Calculated properties

In2MnMo3C2 (P3m1) by GGA-PBEsol => net spin moment 0.21 μ_B/atom
NbLi3S2Se2 (Cmm2) by r²SCAN => heat of formation -1.26 eV atom⁻¹
Cu5Au6 (Immm) by r²SCAN => density of states within about 0.4 eV of the Fermi energy 0.278 states/eV per atom
Ne (neon) (Fm-3m) by LDA => me* 0.77 m₀; vs expt.: Ne (solid, Fm-3m): electron mass = 0.5 m_e (from Wannier series of CH3I impurity, impurity exciton spectra)
Y2TaNbSn2 (P-4m2) by PBEsol+DMFT => largest lasting magnetic moment of any d shell in the paramagnetic regime 0.102 Bohr magnetons, largest instantaneous d-shell magnetic moment 1.730 Bohr magnetons, quasiparticle mass enhancement factor m*/mb 1.022
In4Al3P2As5 (R3m) by PET-MAD-S 1.6 (machine-learned potential) => GH 31.75 GPa, Young's modulus (Voigt–Reuss–Hill average) 81.69 GPa, elastic stiffness c11 111.2 GPa, elastic stiffness c12 42.98 GPa, elastic stiffness c13 34.98 GPa, elastic stiffness c33 125.6 GPa
ZnWO4 (I41/a) by PBE0 => theoretical minimum direct energy gap 4.336 eV
CuCoTi (I4mm), +0.8% isotropic strain within the (001) plane by r2SCAN-L => net spin moment 0.17 μ_B/atom
U3O8 (Cmmm), started as C222 by HSE06 (remark: doubtful) => theoretical VBM–CBM gap 1.57 eV; vs expt.: U3O8 (Amm2): band gap = 1.89 eV (film, UV-vis spectroscopy)
CsCN (cesium cyanide) (Pmmn) by PET-MAD-S 1.6+D3(BJ) (machine-learned potential) => atomic volume 30.3 A^3/atom
SnO (tin monoxide) (I4/m), ε_biax = +2.4% in the (100) plane, all other strains zero by rev-vdW-DF2 => mh* (harmonic average over directions) 1.125 m₀, E_strain 3.210 meV/atom, mean in-plane stress (negative in compression) 1.153 GPa
gurimite (barium orthovanadate), ε_biax = +2% in the (0001) plane, all other strains zero by GW (G0W0@r2SCAN) => theoretical minimum direct energy gap 6.415 eV; vs expt.: unstrained Ba3V2O8 (rhombohedral, R-3m): optical gap = 4.0 eV (fundamental absorption boundary, optical absorption)
Co2Ta (Fd-3m), -0.75% isotropic strain within the (001) plane by r²SCAN => density of states within about 0.2 eV of the Fermi energy 0.777 states/eV per atom, spin polarisation near the Fermi level 24.27 %, maximum site-projected spin moment 1.497 Bohr magnetons
PdHf2Sb3 (P-4m2) by r²SCAN => incompressibility 111 GPa
2H-germanium by HSE06 => theoretical minimum direct energy gap 0.348 eV
HgCd3Te4 (Amm2) by HSE06 => atomic volume 35.3 A^3/atom